Simulation summary

Measurements on GeTe (Fm-3m) find a density of 6.16 g/cm³ (cubic, 298 K) and a = 6.02 Å (cubic). With r2SCAN, we obtain for cubic germanium telluride in #225 a ρ_calc of 6.241 g cm⁻³, a nearest-neighbor distance averaged over all atoms of 2.987 Å, a unit-cell parameter a of 5.973 Å and an average Te-site bond length (6 nearest neighbors) of 2.987 Å.

Calculations on CsCl-type LaMg (biaxial ε_∥ = -1%, (001) plane) with PBE+D3(BJ) yield a mean density of states in a window of roughly ±0.2 eV centred on E_F of 0.994 states/eV per atom, a mean magnitude of the group velocity on the Fermi surface of 3.813 10⁵ m/s, a strain energy of 0.863 meV atom⁻¹ and a direction-averaged in-plane stress σ_ip (positive for tension) of -0.465 GPa.

As measured, LiGaSe2 (Pna21) has a volume of 22.98 Å³/atom (diffraction). Calculations on LiGaSe2 in R3m (Pm order with 50% unlike pairs) with PBEsol yield a volume of 23.1 Å³/atom.

Calculations on Bi6S2Se3Te4 in Cm with PET-OMat-S+D3(BJ) (machine-learned potential) (remark: without LO-TO splitting) yield a maximum zone-center phonon frequency (no LO-TO splitting) of 192 cm⁻¹.

Calculations on WTaN2 in #8 (biaxial ε_∥ = -0.8%, (001) plane) with PBEsol yield a mean density of states in a window of roughly ±0.4 eV centred on E_F of 0.390 states/eV per atom, a strain energy of 2.841 meV atom⁻¹ and a direction-averaged in-plane stress σ_ip (positive for tension) of -4.376 GPa.

Calculations on Si5C in #119 with r2SCAN yield a volume of 16.5 Å³/atom.

Calculations on YInScN3 in #164 with PBE yield a direction-averaged hole mass m_h (harmonic mean) of 0.427 m0.

Calculations on β-quartz silica with RPBE (remark: doubtful) yield a direction-averaged hole mass m_h (harmonic mean) of 3.040 m0.